Computed values

| crystal | space group | system | functional | remark | result | expt. |
|---|---|---|---|---|---|---|
| Cd2GeO8Sn2 | C2/m, monoclinic | - | MACE-MPA-0 (machine-learned potential) | - | lowest zone-center optical phonon frequency (negative if imaginary) 31.93 cm-1 | - |
| S8TaW3 | Pmm2, orthorhombic | -1% biaxial strain in the (010) plane | r2SCAN | - | DOS within ~0.4 eV of EF 0.237 states/eV per atom | - |
| Al2O7Si2 | Fd-3m, cubic | at 6 GPa | PBEsol | - | direction-averaged hole mass mh (harmonic mean) 1.401 m_0 | - |
| TaSnS3Se | - | sheet | PBEsol | - | cell length a 3.554 Å; b 6.500 Å; average distance from each atom to its closest neighbor 2.478 Å; thickness between the outermost atoms 2.982 Å; minimum distance from Ta to its nearest neighbors 2.355 Å; maximum first-shell bond length around tantalum 2.647 Å | - |
| NbOBrI | - | sheet, +0.75% biaxial strain in its plane | PBE0@PBE | - | theoretical minimum vertical band gap 2.642 eV | - |
| Pd5CdAs | P4/mmm | - | PBE | - | DOS within ~0.2 eV of EF 0.361 states/eV per atom | - |
| S3Se7Sn5 | Cm, monoclinic | - | optB86b-vdW | - | theoretical minimum vertical band gap 0.745 eV | - |
| rock salt ILi | - | - | PBEsol | without LO-TO splitting | top zone-centre optical mode 163 cm-1 | ILi (Fm-3m): highest zone-centre phonon 144 cm⁻¹ (film, far-infrared transmission) |
| LaNaO6Sn2 | Fm-3m, cubic | - | HSE06@PBE | - | theoretical minimum vertical band gap 3.471 eV | - |
| c-BN | - | - | PBEsol | - | crystallographic density Dx 3.510 g/cm^3; average distance from each atom to its closest neighbor 1.562 Å; cell length a 3.608 Å; mean distance between the boron site and the 4 closest atoms 1.562 Å | density 3480 kg/m³ (cubic (β)), a = 3.615 Å (zinc blende, high-pressure form) |
| Ba3O6Sc2 | I4/mmm, tetragonal | on the lattice of Ba3In2O6 | LDA | - | direction-averaged hole mass mh (harmonic mean) 1.369 m_0 | - |
| Li2PbSi | P63/mmc, hexagonal | at 0.5 GPa | LAK | doubtful | DOS within ~0.2 eV of EF 0.354 states/eV per atom | - |
| F3FeK | P4/mmm, tetragonal | at 1.5 GPa | r2SCAN | doubtful | DOS within ~0.4 eV of EF 0.673 states/eV per atom | - |
| NbRu2Ta | P4/mmm, tetragonal | -0.8% biaxial strain in the (001) plane | rev-vdW-DF2 | - | DOS within ~0.2 eV of EF 0.853 states/eV per atom; average Fermi velocity 4.143 10⁵ m/s | - |
| Mg3O4Zn | R-3m, rhombohedral | - | revPBE+D3(BJ) | doubtful: the cell isn't fully relaxed | theoretical minimum vertical band gap 3.341 eV | - |
| Ba3HfO9Sn2 | P4/mmm, tetragonal | -1% biaxial strain in the (001) plane | optB88-vdW | - | theoretical minimum vertical band gap 1.481 eV | - |
| STaTe | P-6m2, hexagonal | - | optB86b-vdW | - | theoretical band gap 0.0 eV | - |
| Ga5SbP4As2 | Cm | - | PBEsol | - | mean distance between the antimony site and the 4 closest atoms 2.710 Å | - |
| Ba3O9TaTi2 | P4/mmm, tetragonal | - | LAK | doubtful | DOS within ~0.4 eV of EF 0.201 states/eV per atom | - |
| AlF6LiMn | P321, trigonal | - | PBE+U | - | atomic volume 11 Å3/atom | - |
| CaMn2Se3 | P-3m1, trigonal | - | r2SCAN | not the ground state | net magnetization 1.7 Bohr magnetons per atom | - |
| Co3NiFe8 | Pm-3m | - | PBEsol | - | atomic volume 13 Å3/atom | - |
| Sc2InN3 | C2/m | -2.4% biaxial strain in the (001) plane | LDA | - | direction-averaged hole mass mh (harmonic mean) 0.445 m_0; average in-plane stress (tensile positive) -11.80 GPa | - |
| Ge5Si4Ta | Cm, monoclinic | - | PBEsol | - | enthalpy of formation 0.3 eV atom⁻¹ | - |
| MoS2 | - | nanosheet | PBEsol | - | ionization potential (IP) 6.0 eV | - |
| Ni2O8Si2Sr | P-3m1, trigonal | - | PBE+U | - | largest atomic spin magnetic moment 2.170 Bohr magnetons | - |
| CoF6Ti | Fm-3m, cubic | - | AM05 | not the ground state | DOS within ~0.2 eV of EF 0.815 states/eV per atom; spin polarization near EF -100 %; largest atomic spin magnetic moment 2.717 Bohr magnetons | - |
| HfZrSe4 | - | sheet, +2% uniaxial strain along a shortest lattice vector | LDA | - | cell length a 3.769 Å; b 6.358 Å; average distance from each atom to its closest neighbor 2.637 Å; thickness between the outermost atoms 3.105 Å; minimum distance from Se to its nearest neighbors 2.627 Å; maximum first-shell bond length around selenium 2.661 Å | - |
| CTaZr | R3m, rhombohedral | on the lattice of TiTaC | PBE | - | theoretical band gap 0.0 eV | - |
| Ga2Se2Te | - | nanosheet | PBE | - | average distance from each atom to its closest neighbor 2.642 Å; thickness between the outermost atoms 6.421 Å; cell length a 3.789 Å; mean distance between the gallium site and the 6 closest atoms 2.720 Å | - |
| brownmillerite In2O5Sr2 | - | +0.8% uniaxial strain along [100] | PBEsol | - | me* 0.29 m_0 | - |
| Mo7W | Im-3m, cubic | -3% uniaxial strain along [001] | EAM (force field) | - | atomic volume 15 Å3/atom | - |